Simulation summary

Task: estimate the HSEsol result for orthorhombic CGeSiSn (I2_12_12_1).
Answer: calculated energy gap 0.93 eV

Task: estimate the BLYP result for rhombohedral Pt3SSeTl2 (R3m).
Answer: DOS within ~0.2 eV of EF 0.663 states/eV per atom

Task: estimate the r2SCAN+D3(BJ) result for triclinic C20H20F6O4PS12 (P-1) (0.5 GPa).
Answer: calculated energy gap 0.00 eV

Q: What does LDA (VWN) give for cubic Kr (Im-3m) (remark: doubtful: it includes the strain energy of another functional's geometry)?
A: The energy relative to fcc is 3.62 meV atom⁻¹.

Q: What does ADP (force field) give for fcc Ni (under biaxial strain of +1% in the (110) plane)?
A: The cell volume per atom is 11.1 Å3/atom.
When unstrained Ni (Fm-3m) is measured, the volume is 10.94 Å³/atom (diffraction).

Task: estimate the PBEsol result for triclinic BaO12Sc2Se4 (P-1).
Answer: enthalpy of formation -1.94 eV per atom

Task: estimate the HSEsol result for tetragonal Pb2SSe (P-4m2).
Answer: calculated energy gap 0.74 eV
Experiment gives PbS0.5Se0.5 (alloy, Fm-3m) a band gap of 0.33 eV (300 K).

Task: estimate the HSE06 result for monoclinic Ge7PbSeTe7 (Cm) (-3% strain applied along the [100] axis) (remark: doubtful: the cell's symmetry or starting geometry may have kept it from a lower structure).
Answer: calculated lowest direct band-gap energy E_dir 1.031 eV

Q: What does PET-OMat-S (machine-learned potential) give for tetragonal NiPd2Sn (P4/nmm)?
A: The VRH shear modulus G is 41.88 GPa, the E_Hill is 115.0 GPa, the C11 is 200.4 GPa, the C12 is 114.7 GPa, the C13 is 137.7 GPa and the C33 is 176.4 GPa.

Task: estimate the PBEsol result for TlMnF3 (Pm-3m) (-1% uniaxial strain along [001]).
Answer: magnetic moment per atom 0.00 Bohr magnetons per atom

Task: estimate the PBEsol result for rhombohedral As2Cs3Li3 (R-3m) (remark: doubtful).
Answer: harmonic average of the effective mass of holes over crystal directions 1.797 m_0

Q: What does r2SCAN give for monoclinic MgSSeZn (P2/m)?
A: The enthalpy of formation is -1.07 eV per atom.

Q: What does r2SCAN give for monoclinic MoP2Sb2W (Cm) (under biaxial strain of +1.2% in the (001) plane)?
A: The DOS within ~0.2 eV of EF is 0.200 states/eV per atom, the strain energy per atom is 4.499 meV atom⁻¹ and the mean in-plane stress (negative in compression) is 3.341 GPa.

Q: What does r2SCAN give for Sc2Sn2O7 (C2/m)?
A: The electron effective mass is 0.49 m_0.

Task: estimate the r2SCAN result for rhombohedral Al5GaInP7 (R3m) (under biaxial strain of +1% in the (0001) plane).
Answer: cell volume per atom 21.5 Å3/atom

Task: estimate the r2SCAN result for orthorhombic Lu2Ni2Zn (Immm).
Answer: first-shell Lu bond distance (max.) 3.426 Å

Task: estimate the r2SCAN+SOC result for Cu9In2Ge (P4/mmm) (-1% biaxial strain in the (110) plane).
Answer: DOS within ~0.4 eV of EF 0.292 states/eV per atom, strain energy per atom 1.952 meV atom⁻¹ and mean in-plane stress (negative in compression) -2.304 GPa

Task: estimate the MS1 result for CaAt2 (P-3m1) (+3% biaxial strain in the (0001) plane).
Answer: electron effective mass 0.23 m_0

Task: estimate the WC result for orthorhombic Fe3Ni2Pt (Cmmm).
Answer: DOS within ~0.2 eV of EF 0.634 states/eV per atom, degree of spin polarisation around EF -33.66 % and highest spin magnetic moment among all atomic sites 2.648 μB

Task: estimate the rVV10 result for monoclinic MoNb2Se6 (C2/m) (remark: doubtful).
Answer: DOS within ~0.2 eV of EF 0.349 states/eV per atom

Task: estimate the LDA result for triclinic C8H10N2O6 (P1) (remark: doubtful: it includes the strain energy of another functional's geometry).
Answer: enthalpy of formation -0.64 eV per atom

Q: What does HSE06 give for tetragonal NbRh6Ta (P4/mmm)?
A: The calculated energy gap is 0.00 eV.

Q: What does PBEsol give for V2AlN (P63/mmc)?
A: The enthalpy of formation is -0.90 eV per atom.

Q: What does MS-PBEl give for rhombohedral Ag5Ti2 (R-3m)?
A: The DOS within ~0.2 eV of EF is 0.554 states/eV per atom.

Q: What does r2SCAN give for BaInP (P63/mmc)?
A: The cell volume per atom is 30.1 Å3/atom.

Q: What does r2SCAN give for hexagonal Hf3PdSb2Zr3 (P-62m)?
A: The a-axis lattice constant is 7.786 Å, the lattice parameter c is 3.686 Å, the ρ is 9.944 g/cm^3, the mean NN distance is 2.849 Å, the minimum distance from Zr to its nearest neighbors is 2.998 Å and the first-shell Zr bond distance (max.) is 3.686 Å.

Task: estimate the PBEsol+DMFT result for Mg2Mn2S3Se (R3m) (on the lattice of Mg2Cd2S3Se).
Answer: largest persistent d-electron local moment in the paramagnet 4.824 μB and maximum instantaneous local moment of a d shell 4.842 μB

Q: What does PET-OMat-S (machine-learned potential) give for rhombohedral AgBaCu2 (R-3m)?
A: The enthalpy of formation is -0.07 eV per atom.

Task: estimate the GW (G₀W₀@HSE06) result for Li2AuTaSe2S2 (Fmm2).
Answer: calculated energy gap 1.77 eV

Task: estimate the rev-vdW-DF2 result for rhombohedral AsFe2I (R3m) (remark: doubtful: the run may have ended in a false, metastable or unconverged electronic or spin state).
Answer: DOS within ~0.2 eV of EF 0.988 states/eV per atom, avg. Fermi velocity vF 2.039 10⁵ m/s, degree of spin polarisation around EF 14.08 % and highest spin magnetic moment among all atomic sites 2.391 μB

Task: estimate the r2SCAN result for rhombohedral Au2C3Ga2 (R3m).
Answer: DOS within ~0.2 eV of EF 0.378 states/eV per atom

Q: What does SevenNet-0+D3(BJ) (machine-learned potential) give for trigonal Ba3Ca2Nb4O15 (P3m1)?
A: The cell volume per atom is 14.1 Å3/atom.